Calculated properties

KGe2N3 (space group Cmc21, no. 36) | r2SCANh | formation energy from the elements -0.3 eV per atom
Bi2Mg15Cd8Se23 (space group P1, no. 1) | HSEsol | formation energy from the elements -1.1 eV per atom
Ta3Se7 (space group Pmmn) | r2SCAN+rVV10 | formation energy from the elements -0.8 eV per atom
fcc Hg (space group Fm-3m) | DFT (r2SCAN) | formation energy from the elements 0.0 eV per atom
TaCoGe (space group Pnma, no. 62) | DFT (r2SCAN) | formation energy from the elements -0.4 eV per atom
Sc9Co4Ga2Si (space group P4/mmm, no. 123) | DFT (r2SCAN) | formation energy from the elements -0.4 eV per atom
CuCd2(BF4)2F6 (space group P-1, no. 2) | HSEsol | formation energy from the elements -2.3 eV per atom
TaWB2 (space group Pmmn, no. 59) | DFT (r2SCAN) | formation energy from the elements -0.6 eV per atom
Rb2UO4 (space group I4/mmm) | r2SCAN+rVV10 | formation energy from the elements -2.9 eV per atom; vs experiment: formation enthalpy -1922.7 kJ/mol (298.15 K, solution calorimetry)
Zr14C10O2N3 (space group P-3m1, no. 164) | DFT (r2SCAN) | formation energy from the elements -1.5 eV per atom
CmHf6N9 (space group R-3, no. 148) | DFT (r2SCAN) | formation energy from the elements -1.8 eV per atom
Gd5IrTe4 (space group I4/m) | r2SCAN+rVV10 | formation energy from the elements -1.5 eV per atom
α-quartz germanium dioxide (space group P3121, no. 152) | HSEsol | formation energy from the elements -1.7 eV per atom; vs experiment: formation enthalpy -550 kJ/mol (298 K, thermochemical tables)
TlScHf2S6 (space group P-31m, no. 162) | DFT (r2SCAN) | formation energy from the elements -1.7 eV per atom
zinc molybdate (space group Cmcm, no. 63) | DFT (r2SCAN) | formation energy from the elements -2.0 eV per atom; vs experiment: ZnMoO4 (P-1): formation enthalpy -1.9687 eV/atom
NbVN3 (space group Cmcm, no. 63) | DFT (r2SCAN) | formation energy from the elements -1.0 eV per atom